DFT results

Within r²SCAN, M'-type lutetium orthotantalate is found to have a shear modulus of 70 GPa and a Young's modulus of 180 GPa.
Within r2SCAN+rVV10, PbTiSnO6 in Pca21 is found to have a calculated band gap of 1.72 eV.
Within HSE06, Li4O12Ti5 in Imma, No. 74 is found to have a calculated least direct gap of 4.31 eV and a density of 3.51 g/cm³. Experiment gives Li4O12Ti5 (alloy, Fd-3m) a band gap of 3.14 eV (film, 295 K, spectroscopic ellipsometry). Experiment gives Li4O12Ti5 (spinel, Fd-3m) a density of 3.5 g/cm³.
Within r2SCAN+rVV10, NiS6Ta2 in P-31m, No. 162 is found to have a shear modulus of 28 GPa and a Young's modulus of 68 GPa.
Within r²SCAN, MnIr5 in P2/m is found to have a largest atomic moment of 3.55 μB, a magnetisation of 0.00 T, a size of the spin polarisation at Fermi level of 0.00 % and a lead of parallel spins over the best other order of -148 meV per magnetic atom.
Within HSE06, Gd2O48Sc27Y3 in R-3, No. 148 is found to have a calculated band gap of 5.45 eV.
The (011) surface of AsCu5Pt6 in Immm, No. 71 was studied in r²SCAN, where its work function equals 4.94 eV.
Within r2SCAN+rVV10, Cd2Sb2AsI in C2/c is found to have a shear modulus of 19 GPa and a Young's modulus of 48 GPa.
Within PBEsol, Hf6N8Ti in Fm-3m, No. 225 is found to have a density of 11.68 g/cm³, an energy above competing phases of 1 meV/atom and a states at Fermi level of 0.27 per eV per atom.
Within r²SCAN, a neutral nitrogen vacancy defect in CHf5N4 in R-3m, No. 166 is found to have a change of the net moment by a vacancy of 0.00 μB.
Within r²SCAN, Ca7F48LiTe8 in I4mm, No. 107 is found to have a volume of 19.9 Å³/atom.
Within r²SCAN, W7Rh2Al in P4/mmm is found to have a net magnetic moment of 0.00 μB/atom.
Within r²SCAN, Ba2I2MgO2 in I4/mmm, No. 139 is found to have a volume of 26.7 Å³/atom.
Within r²SCAN, Cu4Dy4K2S9 in C2/m, No. 12 (remark: 4f moments left out) is found to have a net magnetic moment of 0.00 μB/atom.
Within HSE06, NbO4Tl3 in Pmn2_1, No. 31 is found to have a net magnetic moment of 0.00 μB/atom.
Rb5Gd2Sc3O10 in C2/m was studied in r2SCAN+rVV10, where its shear modulus equals 58 GPa and its Young's modulus equals 146 GPa.
Ir2GeSi in P21/c was studied in r²SCAN, where its density equals 13.59 g/cm³, its energy above competing phases equals -7 meV/atom, its cohesive energy equals 6.26 eV/atom and its states at Fermi level equals 0.38 per eV per atom.
Within r²SCAN, the (13-1) surface of PdPt5 in C2/m is found to have a surface energy of 1.67 J/m2.
Within PET-MAD, the (010) surface of O4SnV in Cmmm, No. 65 is found to have an adsorption energy of whole H2O by a learned potential, which relaxed the structures of -1.22 eV.
Within r²SCAN, O12P4RbY in P2_1/c, No. 14 is found to have a density of 3.38 g/cm³, an energy above competing phases of -17 meV/atom and a cohesive energy of 5.59 eV/atom.
AlCuO8Si2Zn2 in R3, No. 146 was studied in the study of doping limits (r2SCAN, against HSE06's band edges), where its n-type doping limit below the conduction-band bottom equals 1.72 eV.
Within r2SCAN+rVV10, Cd2F6Hg in P-3m1, No. 164 is found to have a volume of 13.2 Å³/atom.
Within r2SCAN, Reuss's bound at 300 K, CsN8Sc4YZr2 in R-3m, No. 166 is found to have a Reuss bulk modulus at 300 K by r2SCAN of 158.0 GPa.
Within r²SCAN, Cu4Ge in I4/m is found to have a net magnetic moment of 0.00 μB/atom.
Within r²SCAN, Rb2AlBO4 in F-43m is found to have a volume of 13.0 Å³/atom.
Within r²SCAN, the (110) surface of Na3CaTi4Si8O24 in P2 (remark: may be polar) is found to have a surface energy of 1.03 J/m2.
Ba2N2O2W in C2/m, No. 12 was studied in HSE06, where its calculated band gap equals 3.67 eV.
Within r²SCAN, a hydrogen interstitial defect in Ga5In7Sn3Zr5 in I4/m, No. 87 is found to have a binding energy of one added H atom of -0.76 eV, a volume that one added H atom takes up of 5.6 Å³ and a change of the cell's net moment with one H atom added of 0.00 μB.
ilmenite NiTiO3 in R-3 was studied in r2SCAN+U, where its shear modulus equals 92 GPa and its Young's modulus equals 240 GPa.
Within the study of adsorption in HSE06+D4 (starting from r2SCAN's structures), the (100) surface of SrBe4O5 in C2 is found to have an adsorption energy of F by HSE06+D4 of -2.49 eV.
Within RPBE, the (001) surface of LiNiSn in P2_1/m, No. 11 is found to have an adsorption energy of H by RPBE of -0.25 eV.
Within HSE06, AsB3O6 in P2_13, No. 198 is found to have a calculated least direct gap of 6.89 eV.